1. trigonal Y2ZrZn3 in P-3m1: r2SCAN meta-GGA maximum local spin magnetic moment μ_spin within a sphere 0.66 Bohr magnetons
2. orthorhombic HfTi6In in Amm2: r2SCAN meta-GGA maximum local spin magnetic moment μ_spin within a sphere 0.67 Bohr magnetons, mean spin-splitting energy over the uppermost 1 eV of the occupied bands 0.044 eV, mean spin splitting ⟨ΔEs⟩ of the empty bands (lowest 1 eV) 0.078 eV, maximal spin polarization P of the charge current 20 %, stabilization energy of the best altermagnetic state over the best competing magnetic state -16 meV per magnetic atom
3. trigonal Ag2NiTi2S6 in P-31m: r2SCAN meta-GGA maximum local spin magnetic moment μ_spin within a sphere 1.33 Bohr magnetons
4. tetragonal VFeIr6 in P4/mmm: r2SCAN meta-GGA maximum local spin magnetic moment μ_spin within a sphere 3.29 Bohr magnetons
5. EuZrSe3 in Pnma: r2SCAN meta-GGA maximum local spin magnetic moment μ_spin within a sphere 6.81 Bohr magnetons, stabilization energy of the best altermagnetic state over the best competing magnetic state -0.7 meV per magnetic atom
6. AcMnAsO6 in P312: r²SCAN+U maximum local spin magnetic moment μ_spin within a sphere 2.61 Bohr magnetons
7. Ti8V2Co in C2/m: r2SCAN meta-GGA maximum local spin magnetic moment μ_spin within a sphere 1.78 Bohr magnetons
8. orthorhombic Ti6Sn5 in Immm: r2SCAN meta-GGA maximum local spin magnetic moment μ_spin within a sphere 0.45 Bohr magnetons, stabilization energy of the best altermagnetic state over the best competing magnetic state -6.1 meV per magnetic atom
9. monoclinic SrMnHfN3 in P21/m: r2SCAN meta-GGA maximum local spin magnetic moment μ_spin within a sphere 2.54 Bohr magnetons
10. cubic Rb2YPuO6 in Fm-3m: r²SCAN+U maximum local spin magnetic moment μ_spin within a sphere 1.27 Bohr magnetons
11. orthorhombic TiCo3Zn2 in Cmmm: r2SCAN meta-GGA maximum local spin magnetic moment μ_spin within a sphere 1.26 Bohr magnetons, stabilization energy of the best altermagnetic state over the best competing magnetic state -40 meV per magnetic atom
12. tetragonal Ti3Cu4 in I4/mmm: r2SCAN meta-GGA maximum local spin magnetic moment μ_spin within a sphere 0.38 Bohr magnetons [lab value: ordered moment = 0.17 μB (single crystal, for Ti, 5 K, single-crystal neutron diffraction)]